PdSn3 (Cmce), -1% biaxial strain in the (001) plane by r2SCAN meta-GGA → cell parameter a 17.15 Å, b 6.444 Å, c 6.583 Å, ρ$_{calc}$ 8.444 g cm⁻³, mean nearest-neighbor separation 2.810 Å, shortest center-to-vertex distance in the Pd coordination polyhedron 2.799 Å [experiment: PdSn3 (Cmce): a = 17.147, b = 6.458, c = 6.488 Å (diffraction, on the paper's own axes)]
GaPdRhFe (F$\bar{4}$3m, no. 216) by r2SCAN meta-GGA → atomic volume 13.8 A^3/atom